DFT results

Task: estimate the r2SCAN+U result for NiTi2O5 (nickel titanium oxide) in C2/c, No. 15.
Answer: average volume per atom 10 Å³ per atom

Task: estimate the r2SCAN+U result for KNaMnO2 (potassium sodium manganese oxide) in C2/m, No. 12.
Answer: average volume per atom 18 Å³ per atom

Task: estimate the r2SCAN+U+rVV10 result for Ba2S3 in I41md.
Answer: average volume per atom 28 Å³ per atom

Q: What does r²SCAN give for Hf4Zn2O (hafnium zinc oxide) in C2/m, No. 12?
A: The average volume per atom is 17 Å³ per atom.

Task: estimate the HSE06 result for CsGaP (cesium gallium phosphide) in Immm, No. 71.
Answer: average volume per atom 34 Å³ per atom

Task: estimate the r²SCAN result for Co5Si2B in I4/mcm, No. 140.
Answer: average volume per atom 10 Å³ per atom

Task: estimate the r²SCAN result for the Nd-Rh-Hg compound Nd4Rh2Hg5 in P2/m, No. 10.
Answer: average volume per atom 25 Å³ per atom

Task: estimate the r2SCANh result for AgMg2GaS4 in I-42m.
Answer: average volume per atom 22 Å³ per atom

Q: What does r²SCAN give for alpha-LiSiON?
A: The average volume per atom is 10 Å³ per atom.

Task: estimate the r²SCAN result for Rh4Pd2In2C (rhodium palladium indium carbide) in P4/mmm, No. 123.
Answer: average volume per atom 15 Å³ per atom

Task: estimate the HSE06 result for CaCd3O4 in Cmmm.
Answer: average volume per atom 13 Å³ per atom

Q: What does r²SCAN give for ordered Sn0.8Ge0.2Te0.8Se0.2 in R3m, No. 160?
A: The average volume per atom is 31 Å³ per atom.

Task: estimate the r²SCAN result for the Ca-Ga compound CaGa4 in I4/mmm, No. 139.
Answer: average volume per atom 20 Å³ per atom

Q: What does r²SCAN give for CrB-type niobium monoboride?
A: The average volume per atom is 11 Å³ per atom.
Experiment gives NbB (Cmcm) a volume of 11.39 Å³/atom (diffraction).

Q: What does r²SCAN give for Pr6Ni2N (praseodymium nickel nitride) in C2/m, No. 12?
A: The average volume per atom is 26 Å³ per atom.

Q: What does r2SCAN+rVV10 give for indium monobismuthide in F-43m, No. 216?
A: The average volume per atom is 38 Å³ per atom.
In the lab, InBi (P4/nmm) shows a volume of 29.88 Å³/atom (diffraction).

Task: estimate the r2SCANh result for Li2CdTiO4 (lithium cadmium titanium oxide) in P2/c, No. 13.
Answer: average volume per atom 10 Å³ per atom

Q: What does HSE06+D3 give for LiZn2InS4 (lithium zinc indium sulfide) in I-42m, No. 121?
A: The average volume per atom is 20 Å³ per atom.

Task: estimate the r²SCAN result for CaAu3Si (calcium gold silicide) in P4/nmm, No. 129.
Answer: average volume per atom 20 Å³ per atom

Q: What does HSE06 give for Ga2SnTe (gallium tin telluride) in P-4m2, No. 115?
A: The average volume per atom is 30 Å³ per atom.

Q: What does optB86b-vdW give for rhombohedral dibismuth tritelluride in R-3m, No. 166?
A: The average volume per atom is 35 Å³ per atom.
Experimentally, Bi2Te3 (R-3m) has a volume of 33.87 Å³/atom (diffraction).

Q: What does r²SCAN give for Sc5Te5Se in C2/m, No. 12?
A: The average volume per atom is 26 Å³ per atom.

Task: estimate the r2SCAN+rVV10 result for InNb3O9 (indium niobium oxide) in Pc, No. 7.
Answer: average volume per atom 13 Å³ per atom

Task: estimate the r2SCAN+rVV10 result for Rb2Ag2SnTe4 (rubidium silver tin telluride) in Fmm2, No. 42.
Answer: average volume per atom 33 Å³ per atom